First-principles data

With DFT-HSE06, we obtain for Be2Sn2As3P [C2] (temperature: 300) a lattice part of the thermal conductivity parallel to c at 300 K (Boltzmann transport theory, HSE06 hybrid DFT) of 26.53 W/m·K.
Calculations on BiCa4I5 [C2/m, monoclinic] with G₀W₀@r²SCAN (with r²SCAN's spin-orbit coupling added) yield a computed lowest direct energy gap at the G0W0 level including spin–orbit interaction of 2.72 eV and a lowest direct bandgap relative to the fundamental bandgap (one-shot GW with spin-orbit interaction) of 0.06 eV.
With DFT-HSE06, we obtain for GaLa3O6 [Cmc21, orthorhombic] a computed energy band gap of 5.51 eV.
With DFT-r2SCAN, we obtain for the (110) face of In3Mg2Zr [Cmmm, orthorhombic] an electron work function of 3.99 eV.
With DFT-r2SCAN, we obtain for Mn4Si2Tb [P42/mnm, tetragonal] a heat of formation of -0.49 eV/atom.
Calculations on Nb5PbSe8 [C2/m, monoclinic] with DFT-r2SCAN yield a shear modulus μ of 35 GPa and an E of 91 GPa.
With r²SCAN+rVV10, we obtain for cubic potassium hexahydridosilicate a ρ of 1.64 g cm⁻³, an energy relative to competing phases of -90 meV per atom and a cohesive energy of 2.57 eV/atom.
Calculations on K2Ti2O5 [C2/m] with DFT-HSE06 yield a heat of formation of -2.78 eV/atom.
With DFT-r2SCAN, we obtain for AuIn3O6 [P-1] a ρ of 8.56 g cm⁻³, an energy relative to competing phases of 31 meV per atom and a cohesive energy of 4.17 eV/atom.
Calculations on Nb3Te2 [I4/mmm] with DFT-r2SCAN yield a volume of 23.3 Å3/atom.
Calculations on Ag6As5Ba2 [I4/mmm, tetragonal] with DFT-r2SCAN yield a net spin moment of 0.00 μB/atom.
Calculations on Sr2P2Se6 [P21/c] with r²SCAN+rVV10 yield a volume of 26.7 Å3/atom. Measurements on Sr2P2Se6 (P21/c) find a volume of 26.68 Å³/atom (diffraction).
With DFT-r2SCAN, we obtain for the (011) face of monoclinic LiO2Y a specific surface energy of 0.93 J m⁻².
With r²SCAN+U, we obtain for the (010) face of FeSbO4 (iron antimonate) [Cmmm, orthorhombic] an IP of 7.95 eV.
Calculations on CaSeO3 (calcium selenite) [Pnma, orthorhombic] with DFT-r2SCAN yield a B0 of 68 GPa.
Calculations on the (010) face of NZnZr3 [Cmcm, orthorhombic] with r²SCAN+rVV10 yield an electron work function of 4.00 eV.